| compound | symmetry | theory | remark | E_form [eV atom⁻¹] | experiment |
|---|---|---|---|---|---|
| MnNi₂Al | Fm-3m | DFT (PBEsol) | - | -0.37 | MnNi2Al (alloy, Pm-3m): formation enthalpy = -128 kJ/mol (high-temperature direct reaction calorimetry) |
| IrPt3Si4 | Pm | DFT (PBE) | - | -0.71 | - |
| Mg₃Sn | P6₃/mmc | PET-OMat-S (machine-learned potential) | - | -0.11 | - |
| W₂F₅ | C2/c | DFT-LDA | - | -1.65 | - |
| CaSrHf₂O₆ | Pmm2 | r2SCAN+rVV10 | doubtful: it includes the strain energy of another functional's geometry | -3.61 | - |
| lanthanum tantalate | Cmmm | LAK | - | -3.39 | - |
| 2H delafossite copper indium oxide | - | DFT (PBE) | - | -1.11 | - |
| strontium zirconate | P4/mbm | DFT (PBEsol) | - | -3.39 | SrZrO3 (Pnma): formation enthalpy = -1778.2 kJ/mol (298 K) |
| Co2InSb | P21 | r2SCAN meta-GGA | doubtful: it includes the strain energy of another functional's geometry | 0.30 | - |
| BaSrHfZrO₆ | P4₂/m | MACE-MPA-0 (machine-learned potential) | - | -3.45 | - |
| iron germanium sulfide | Fd-3m | DFT (PBEsol) | - | -0.44 | - |
| La₂CuHfS₆ | Fm-3m | r2SCAN meta-GGA | doubtful: it includes the strain energy of another functional's geometry | -1.55 | - |
| CoNiSi | P3m1 | SevenNet-0 (machine-learned potential) | - | -0.49 | - |
| GaSe | P-6m2 | DFT-LDA | - | -0.55 | formation enthalpy = -159 kJ/mol (298 K) |
| Hf₄Si₃Ge | P2/m | r2SCAN meta-GGA | - | -0.46 | - |
| ZrTiC₂ | P4/mmm | SevenNet-l3i5 (machine-learned potential) | - | -0.78 | - |
| Cr₂MnP₃ | P-3m1 | DFT-LDA | doubtful: it includes the strain energy of another functional's geometry | -0.58 | - |
| SnGe | P6₃mc | LAK | - | 0.05 | - |
| TiHf₂TaO₈ | Pmmm | DFT-LDA | - | -3.55 | - |
| LiNbS₃ | R-3c | DFT (PBE) | - | -0.91 | - |
| rock-salt boron nitride | - | PET-OMAD-S (machine-learned potential) | doubtful: it includes the strain energy of another functional's geometry | 0.30 | BN (P63/mmc): formation enthalpy = -250 kJ/mol, or -1.3 eV/atom (298 K, NIST-JANAF thermochemical tables) |
| Sc2In3GaN6 | P4mm | PET-OMAD-S (machine-learned potential) | - | -0.58 | - |
| Al₃B₄N₇ | Cm | rVV10 | - | -0.98 | - |
| Na₂Ni₂Si₂O₇ | Ama2 | PBE+U | - | -2.36 | - |